Within PBE, a (100) slab of K$_{3}$PtO$_{2}$ in P4$_{2}$/mnm, #136 (9.4 Å thick film) is found to have a DOS within ~0.2 eV of E$_{F}$ of 1.464 states/eV per atom. An ultrathin sheet of TiSn$_{2}$S$_{4}$Se$_{2}$ in C2/m, #12 (1 monolayer) was studied in PBE+D3(BJ), where its cleavage energy E$_{cl}$ equals 0.38 J/m2. A (110) slab of TaNb$_{3}$ in Fm-3m, #225 (11.6 Å thick film) was studied in LDA, where its electron work function equals 4.83 eV. An ultrathin sheet of InAlSe$_{2}$ was studied in PBEsol, where its a equals 3.849 Å, its nearest-neighbor distance averaged over all atoms equals 2.547 Å, its vertical height h between the lowest and highest atoms equals 5.138 Å and its mean interatomic distance between aluminum and its 4 nearest neighbouring atoms equals 2.529 Å. A thin film exposing the (010) face of MgZnO$_{2}$ (film thickness ca. 11 Å, Miller–Bravais indices {10-10} in the hexagonal parent, Cu substitution at the outermost Mg positions) was studied in PBEsol, where its DOS within ~0.2 eV of E$_{F}$ equals 0.320 states/eV per atom, its spin polarization near E$_{F}$ equals -19.72 % and its highest spin moment of any atom equals 0.353 Bohr magnetons. A sheet of SnGeTe2 was studied in r2SCAN+rVV10, where its calculated energy gap equals 0.98 eV. hafnium oxide (HfO$_{2}$) in P4$_{2}$/nmc, #137 was studied in SevenNet-l3i5 (machine-learned potential), where its ΔE$_{f}$ equals -3.50 eV per atom. In experiments on HfO2 (phase not stated), the formation enthalpy is -1113 kJ/mol (298 K). Within r2SCAN+SOC, a lithium-for-tin substitution (LiSn) in Cd$_{2}$SnSe$_{3}$ in P-3m1, #164 (1 out of 4) is found to have a DOS within ~0.4 eV of E$_{F}$ of 0.149 states/eV per atom. zinc-blende gallium phosphide was studied in PBEsol, where its Hill shear modulus equals 53.17 GPa, its Young's modulus (Voigt–Reuss–Hill average) equals 131.9 GPa, its elastic constant C$_{11}$ equals 134.1 GPa, its elastic constant C$_{12}$ equals 59.84 GPa, its elastic constant C$_{44}$ equals 67.62 GPa and its Poisson's ratio (Voigt–Reuss–Hill average) equals 0.240. In experiments on it, the shear modulus is 58 GPa (zincblende, isotropic polycrystal average), the Young's modulus is 140 GPa, the C11 is 141.2 GPa (cubic ZnS structure), the C12 is 62 GPa, the C44 is 70.5 GPa (single crystal, 298 K) and the Poisson's ratio is 0.31 (single crystal). A (11-20) slab of HfZrTiN$_{3}$ in P3m1, #156 (9.4 Å thick film) was studied in PBEsol, where its surface energy per unit area equals 2.84 J/m2. Within PBE, an ultrathin sheet of Pt$_{2}$STe in R3m, #160 (2 ML) is found to have a DOS within ~0.2 eV of E$_{F}$ of 0.517 states/eV per atom. Within r²SCAN, CdZnSnO4 in Imma (remark: doubtful: it includes the strain energy of another functional's geometry) is found to have a ΔE$_{f}$ of -1.61 eV per atom.